Computed values

## MgZn₂O₃ (P-3m1), biaxially strained by +3% in the (0001) plane
PBE+D3(BJ) results
volume: 10.1 Å³ per atom

## Li₂SbNbO₆ (R-3), uniaxially strained by -2% along [11-20]
PET-OMat-S (machine-learned potential) results
volume: 10.8 Å³ per atom

## Sc₂GaAl₃N₆ (Cm)
PBEsol results
volume: 11.7 Å³ per atom

## rock-salt YN (Fm-3m), -0.8% biaxial strain in the (001) plane
PET-OMat-S (machine-learned potential) results
volume: 14.6 Å³ per atom
observed: unstrained YN (Fm-3m): volume = 14.50 Å³/atom (diffraction)